Calculated properties

A (11-20) slab of hexagonal ordered Hf0.5Zr0.5N (P-6m2) (9.4 Å film) was studied in PBE (remark: doubtful: it includes the strain energy of another functional's geometry), where its surface formation energy equals 2.50 J/m2. monoclinic ordered Hg0.75Zn0.25Se0.5S0.5 (Pm) was studied in PBEsol, where its V/N equals 25.5 Å³/atom. Within PBE, a v_Ge⁰ center (site 2 of 2) in monoclinic ordered Sn0.5GeSi1.5N4 (Pm) (28-atom cell) (remark: doubtful: the moment doesn't fit the electron count, so bands are partly filled on this k-mesh) is found to have a theoretical widest DOS gap near the Fermi level E_F of 1.865 eV and a theoretical energy separation between the highest filled and lowest empty states of 0.000 eV. A (110) slab of zircon-type LuPO4 (I4_1/amd) (7.2 Å film) was studied in PBEsol, where its surface formation energy equals 1.01 J/m2. Within PBE, trigonal HfZrTiN3 (P3m1) (remark: doubtful: it includes the strain energy of another functional's geometry) is found to have a formation enthalpy of -1.70 eV per atom. Within PBE, tetragonal Rb2CdI4 (I4/mmm) is found to have a theoretical band-gap energy of 1.48 eV. Within r2SCAN, an ultrathin sheet of trigonal MoSSe (P-3m1) (2 layers) is found to have a VBM depth below vacuum of 5.96 eV. tetragonal ordered Al2P0.5Sb0.5Bi (I-42m) was studied in PET-MAD-S 1.6 (machine-learned potential), where its C44 equals 40.22 GPa, its ω_max(Γ) of the simulation cell equals 371.2 cm⁻¹, its Poisson's ratio (Hill) equals 0.262, its polycrystalline longitudinal sound velocity equals 4.334 km/s, its transverse sound velocity v_t of the polycrystalline aggregate equals 2.462 km/s and its θ_D^el equals 267.8 K. tetragonal Bi2O2Se (I4/mmm) was studied in HSE06@PBE, where its theoretical widest DOS gap near the Fermi level E_F equals 1.216 eV and its theoretical energy separation between the highest filled and lowest empty states equals 1.216 eV. Within PET-OMAD-S (machine-learned potential), trigonal PtCuSn2 (P-3m1) is found to have a formation enthalpy of -0.35 eV per atom. wurtzite GaAs (P63mc) was studied in PBE, where its V/N equals 23.7 Å³/atom. In experiments on GaAs (F-43m), the volume is 22.59 Å³/atom (diffraction). A P_As center (site 7 of 7) in monoclinic SbAs7 (Pm) (1 in 28) was studied in PBE+D3(BJ), where its lattice parameter a equals 6.649 angstrom, its b equals 3.849 angstrom, its lattice constant c equals 7.185 angstrom, its mean dopant-site bond length (CN = 3) equals 2.448 angstrom and its ΔV_atom/V_atom equals -0.676 %. CaCdCl4 (C2/m) was studied in PET-OMat-S+D3(BJ) (machine-learned potential), where its compression modulus equals 19 GPa. Within PBEsol, Ba2ZrTiO6 (P4mm) is found to have a lattice parameter a of 5.747 angstrom and a lattice constant c of 4.180 angstrom. Within PET-OMat-S (machine-learned potential), a (001) slab of orthorhombic TiCoSi (Pnma) (13.8 Å film) is found to have a surface formation energy of 2.52 J/m2. The (110) surface of LiRh2As (Fm-3m) (4.1 Å film) was studied in PBEsol, where its surface formation energy equals 1.29 J/m2. Within PET-MAD-S 1.6+D3(BJ) (machine-learned potential), orthorhombic RbBF4 (Cmcm) is found to have a formation enthalpy of -3.26 eV per atom. In experiments on RbBF4 (Pnma), the formation enthalpy is -1880 kJ/mol, or -3.247 eV/atom. A (11-20) slab of rhombohedral Li2NbBiO6 (R-3) (10.4 Å film) was studied in PBEsol, where its EA equals 6.20 eV. rhombohedral NdAlO3 (R-3c) was studied in PBEsol, where its V/N equals 10.4 Å³/atom. Measurements on NdAlO3 (R-3c) find a volume of 10.69 Å³/atom (diffraction). Within PBE+D3(BJ), a (110) slab of zinc blende CdSe (F-43m) (8.6 Å film) is found to have a VBM depth below vacuum of 5.68 eV. Experimentally, CdSe (phase not stated) has an ionisation energy of 6.62 eV (single crystal, (110) face, 1x1 surface). orthorhombic SnSi2C3 (Imm2) was studied in PBE (remark: without LO-TO splitting), where its highest-frequency Γ mode without LO–TO splitting equals 809 cm⁻¹. Within MACE-MPA-0 (machine-learned potential), a Ta_Nb center in tetragonal NbWC (P4/nmm) (1 in 8) is found to have a ΔE_sub of -0.18 eV. Within PET-MAD-S 1.6 (machine-learned potential), tetragonal Li4PH (I4_1/a) is found to have a C44 of 27.50 GPa, an ω_max(Γ) of the simulation cell of 904.8 cm⁻¹, a Poisson's ratio (Hill) of 0.185, a polycrystalline longitudinal sound velocity of 7.146 km/s, a transverse sound velocity v_t of the polycrystalline aggregate of 4.443 km/s and a θ_D^el of 596.4 K. Within PBEsol, monoclinic Al7BSb4As4 (Pm) is found to have a V/N of 24.8 Å³/atom.